Computed values

Crystal	Symmetry	Theory	Remark	Calculated band gap [eV]	experiment
La3Dy3Cu2Si2S14	P3	HSE06	4f levels left out	2.6	-
GeIrO4	Cmmm	HSE06	-	0.9	-
Pd8As	Cmmm	r2SCAN	-	0.0	-
Cs2Te2	Cmce	G0W0 with spin-orbit coupling	-	2.9	-
Sc2Ti3Ge3	P6_3/mcm	r2SCAN	-	0.0	-
Sr8Ca7PdO16	P-1	r2SCAN0	-	4.3	-
TaNbPt4	C2/m	r2SCAN	-	0.0	-
lutetium pyrosilicate	C2/m	HSE06	-	6.5	optical gap 7.15 eV (10 K, exciton peak in synchrotron VUV luminescence excitation)
Rb2AsI5	I4mm	r2SCAN+rVV10	-	2.1	-
thallium tellurite	Pban	DD-r2SCANH with spin-orbit coupling	-	3.5	-
PbHgZn5In8Se20	I-4	HSE06	-	1.0	-
La3O3(O2)2	P2_1/m	HSE06	-	0.4	-
RuOs3P8	P2/m	an optimally tuned hybrid with spin-orbit coupling	-	0.9	-
Co4B6O13	I-43m	HSE06	-	4.6	-
MgTe	F-43m	HSEsol	-	3.2	band gap 3.4 eV (zincblende, direct, low temperature)
arsenic triselenide	C2/m	G0W0 with spin-orbit coupling	-	1.1	As2Se3 (amorphous): optical gap 1.75 eV (approximate)
Ca4Th3Sn2As8	R-3m	HSE06	-	0.0	-
Ta6MoN7	P3_1	r2SCAN	-	0.0	-
Ba4Al9	I4/mmm	r2SCAN	-	0.0	-
Ir4GaB3	Pmmm	r2SCAN	-	0.0	-
BaPdSnS4	I4/mcm	an optimally tuned hybrid with spin-orbit coupling	-	3.2	-
CuAlSiTe4	I-4	HSE06	-	1.5	-
Sr8CrSn7O24	P-1	r2SCANh	-	2.0	-
NaLaBiScO6	Pc	HSE06	-	3.6	-